Calculated properties

Sr2ZrHfO6 (space group P4mm); PBE; calculated band gap: 3.47 eV
Cs2FCl (space group P4/mbm), lattice parameters set to Cs2FBr values; HSE06@PBE; calculated band gap: 5.79 eV
AlGa3O6 (space group Cm), +3% [001] uniaxial strain; PBE0@PBE; calculated band gap: 5.12 eV [expt.: Al0.5Ga1.5O3 (alloy, monoclinic beta, C2/m): band gap = 5.15 eV (film, XPS energy loss onset)]
In2GaAlO6 (space group R3), at 4 GPa; HSE06@PBE; calculated band gap: 3.92 eV
GaAuScY (space group P-43m), (001) in-plane biaxial strain of +1.6%; B3LYP; calculated band gap: 0.00 eV
LiTaO3 (space group Pm-3m); GW (G0W0@PBE); calculated band gap: 3.68 eV [expt.: LiTaO3 (R3c): band gap = 4.8 eV (powder, UV-vis diffuse reflectance)]
ZnMgO2 (space group C2/m), +2% [001] uniaxial strain; revPBE; calculated band gap: 2.33 eV [expt.: ZnMgO2 (alloy, P63mc): band gap = 4.5 eV (film)]
Ga2Cu2S3Se (space group Pc); PBEsol (remark: doubtful); calculated band gap: 0.64 eV [expt.: CuGaS1.5Se0.5 (alloy, I-42d): band gap = 2.29 eV (experimental value quoted from Samanta)]
MoTiTe4 (space group P2_1/m); LDA; calculated band gap: 0.00 eV
InGaAl2P4 (space group Pm); PBE0@PBE; calculated band gap: 2.67 eV
BiSbSeTe2, sheet, +1% biaxial strain in its plane; SCAN; calculated band gap: 0.69 eV
AlGaN2 (space group P3m1); HSE06@PBE; calculated band gap: 4.10 eV